compound	symmetry	system	functional	remark	result	expt.
rhombohedral GaInO6Y2	R3	P = 4 GPa	LAK	doubtful	hole effective mass mh* harmonically averaged over directions 2.683 mₑ	-
orthorhombic AsB3Sb2	Imm2	(001)-plane biaxial strain: +0.75%	TASK	-	hole effective mass mh* harmonically averaged over directions 0.178 mₑ	-
rock-salt NaBr	Fm-3m	-	GLLB-SC	-	hole effective mass mh* harmonically averaged over directions 1.211 mₑ	-
orthorhombic CdSSe4	Pmn21	uniaxial strain ∥ [100]: +1.6%	r²SCAN+D3(BJ)	-	hole effective mass mh* harmonically averaged over directions 0.537 mₑ; strain energy Es 1.139 meV per atom; σ_uniaxial (tensile > 0) 0.754 GPa	-
WSSe	-	sheet, +1% biaxial strain in its plane	PBEsol	doubtful	hole effective mass mh* harmonically averaged over directions 0.443 mₑ	-
rhombohedral Cd3SSe2	R3	(0001)-plane biaxial strain: +1%	GLLB-SC	-	hole effective mass mh* harmonically averaged over directions 0.311 mₑ	-
cubic Ba2O6TiZr	Fm-3m	uniaxial strain ∥ [110]: +1%	r2SCAN	-	hole effective mass mh* harmonically averaged over directions 1.246 mₑ; strain energy Es 1.138 meV per atom; σ_uniaxial (tensile > 0) 2.640 GPa	-
CaMg2Bi2	P-3m1	+0.5% biaxial strain in the (0001) plane	r2SCAN	-	hole effective mass mh* harmonically averaged over directions 0.148 mₑ; strain energy Es 0.410 meV per atom; ⟨σ∥⟩ (tension positive) 0.450 GPa	unstrained CaMg2Bi2 (P-3m1): hole mass 0.46 m_e (single crystal, density-of-states mass from room-temperature Seebeck and Hall data)
rhombohedral PtS7SeSn3	R3m	uniaxial strain ∥ [0001]: +1%	PBE	-	hole effective mass mh* harmonically averaged over directions 0.875 mₑ	-
tetragonal CdCl5Cs3	I4/mcm	with the lattice vectors of Cs3ZnCl5	PBE	doubtful	hole effective mass mh* harmonically averaged over directions 3.266 mₑ	-
double perovskite cesium sodium yttrium chloride	-	P = 1.5 GPa	PBEsol	doubtful	hole effective mass mh* harmonically averaged over directions 1.595 mₑ	-
monoclinic InLuO8Ta2	P2	(001)-plane biaxial strain: -1.5%	LDA	-	hole effective mass mh* harmonically averaged over directions 1.418 mₑ; strain energy Es 4.818 meV per atom; ⟨σ∥⟩ (tension positive) -4.418 GPa	-